Computed values

BiTlTeSe (No. 12) by PET-OMAD-S (machine-learned potential) => shear modulus (Hill average) 17.18 GPa, Young's modulus (Hill average) 44.54 GPa, highest zone-centre vibration of the computed cell 133.5 cm⁻¹, energy of mixing from TlBiSe2 and TlBiTe2 in the R-3m structure 3.734 meV/atom, Poisson's ratio (Hill average) 0.297, longitudinal speed of sound in a polycrystal 2.672 km/s
Ca3SnN (Pm-3m) by DFT-PBEsol => density 3.700 g/cm³, mean distance to the nearest neighbour 2.622 Å, lattice constant a 4.842 Å, mean distance from the Sn site to its 12 nearest neighbours 3.424 Å [experiment: a = 4.946 Å (powder X-ray diffraction)]
fluorite-type PtGa2 (Fm-3m), at 6 GPa by DFT-PBEsol => density of states within about 0.2 eV of the Fermi level 0.356 states/eV per atom, mean Fermi velocity 11.14 10⁵ m/s, Drude plasma energy (mean over directions) 8.504 eV, resistivity times mean free path, ρλ (mean over directions) 7.876 10⁻¹⁶ Ω m²
osbornite (TiN), +1% axial strain in the [111] direction by DFT (r2SCAN) => volume 9.5 Å³ per atom [experiment: unstrained TiN (Fm-3m): volume 9.49 Å³/atom (diffraction)]
α-Zr (No. 194), pressurized to 2 GPa by DFT (r2SCAN) => resistivity times mean free path, ρλ (in the basal plane) 16.50 10⁻¹⁶ Ω m², resistivity times mean free path, ρλ (along c) 11.34 10⁻¹⁶ Ω m²
cubic ReO3, pressurized to 5 GPa by rev-vdW-DF2 => theoretical band gap 0.00 eV [experiment: ReO3 (Pm-3m) at ambient pressure: band gap 0 eV (metallic, no gap)]
NaCl-type CaS, (001) plane strained biaxially by +2.4% by HSE06@PBE => theoretical band gap 3.58 eV [experiment: unstrained CaS (Fm-3m): band gap 4.41 eV]
Cd2SSe (P-4m2), +2% uniaxial strain along [001], other dimensions held by rev-vdW-DF2 => hole mass (harmonic mean over directions) 0.169 m_e, energy relative to the unstrained cell 2.125 meV/atom, uniaxial stress, positive in tension 1.219 GPa